First-principles data

hybrid DFT (HSE06) gives La6Ac2O10NF (space group Pm) a calculated band-gap energy of 3.83 eV.

hybrid DFT (HSE06) gives TlLuF6 (space group R-3) a calculated band-gap energy of 5.79 eV.

HSE06+D3 predicts that chalcopyrite LiInSe2 (space group I-42d) has a calculated band-gap energy of 2.72 eV. When LiInSe2 (orthorhombic, Pna21) is measured, the band gap is 2.86 eV (direct).

hybrid DFT (HSE06) gives MnGa3Nb11WO36 (space group P1) a calculated band-gap energy of 3.20 eV.

r2SCANh gives Cu4TiTe4 (space group P-43m) a calculated band-gap energy of 1.67 eV.

HSEsol predicts that Al2SnTe (space group I-42d) has a calculated band-gap energy of 1.58 eV.

r2SCAN+rVV10 gives Cs5Sc12O8N8 (space group P2/m) a calculated band-gap energy of 0.00 eV.

G0W0 with spin-orbit coupling predicts that In2Ga7AlAs10 (space group P1) has a calculated band-gap energy of 1.32 eV.

GW (G0W0 from r2SCAN) predicts that Ba2HgSe2 (space group P42/mcm) (start: r²SCAN) has a calculated band-gap energy of 2.35 eV.

hybrid DFT (HSE06) gives MgTe (space group P-3m1) a calculated band-gap energy of 2.70 eV. When MgTe (phase not stated) is measured, the band gap is 3.49 eV.

r2SCAN0 predicts that Ruddlesden-Popper Sr2ZrO4 (space group I4/mmm) has a calculated band-gap energy of 5.95 eV.

hybrid DFT (HSE06) predicts that ordered Hg0.5Cd0.5SiAs2 (space group Pc) has a calculated band-gap energy of 1.09 eV.

hybrid DFT (HSE06) predicts that Nd2SeS2 (space group Pnma) (remark: 4f levels left out) has a calculated band-gap energy of 1.16 eV.

HSEsol predicts that InHfF5 (space group Cmcm) has a calculated band-gap energy of 2.66 eV.

hybrid DFT (HSE06) predicts that CaPd3Ti4O12 (space group Im-3) has a calculated band-gap energy of 2.14 eV.

hybrid DFT (HSE06) gives AgAl2PSeS (space group Cmc21) a calculated band-gap energy of 2.30 eV.

hybrid DFT (HSE06) gives B2 CoAl (space group Pm-3m) a calculated band-gap energy of 0.00 eV. When CoAl (Pm-3m) is measured, the band gap is 0 eV (metallic, no gap).

hybrid DFT (HSE06) gives RbKBa4O5 (space group P2/m) a calculated band-gap energy of 2.62 eV.

DFT (r2SCAN) gives In4Nb7Mo5O24 (space group Cm) a calculated band-gap energy of 0.79 eV.

hybrid DFT (HSE06) gives ordered Mg0.25Zn0.75O (space group Pm-3m) a calculated band-gap energy of 3.03 eV. Experiment gives Mg0.25Zn0.75O (alloy, wurtzite, P63mc) a band gap of 3.8 eV (film, 300 K, optical absorption).

DFT (r2SCAN) predicts that Pd4Pt4BiS (space group I4/mmm) has a calculated band-gap energy of 0.00 eV.

r2SCAN+rVV10 predicts that Ga2CrSe4 (space group P-3m1) has a calculated band-gap energy of 0.00 eV.

DD-r2SCANH with spin-orbit coupling gives Ba2HfTiO6 (space group Fm-3m) a calculated band-gap energy of 4.58 eV. As measured, BaHf0.5Ti0.5O3 (alloy, amorphous) has an optical gap of 4.6 eV (film, spectroscopic ellipsometry).

hybrid DFT (HSE06) predicts that K2Na2Bi2Si2O7(CO3)2 (space group C2) has a calculated band-gap energy of 4.83 eV.

hybrid DFT (HSE06) predicts that Sr15Ti16SnO48 (space group Fmm2) (no spin) has a calculated band-gap energy of 2.63 eV.

hybrid DFT (HSE06) predicts that Cd(OH)F (space group P212121) has a calculated band-gap energy of 3.82 eV.

hybrid DFT (HSE06) predicts that YCu3Al4O12 (space group Im-3) has a calculated band-gap energy of 2.89 eV.

DFT (r2SCAN) gives SrY2Zr6N9 (space group P-3m1) a calculated band-gap energy of 0.00 eV.

DFT (r2SCAN) gives ScIn7O12 (space group R3) a calculated band-gap energy of 2.29 eV.

DFT (r2SCAN) predicts that Tc3Ge (space group C2/m) has a calculated band-gap energy of 0.00 eV.

hybrid DFT (HSE06) predicts that LiLa2LuSi2O8F2 (space group P-1) has a calculated band-gap energy of 7.08 eV.

r2SCAN+rVV10 predicts that CaMgCl4 (space group P2/m) has a calculated band-gap energy of 5.41 eV.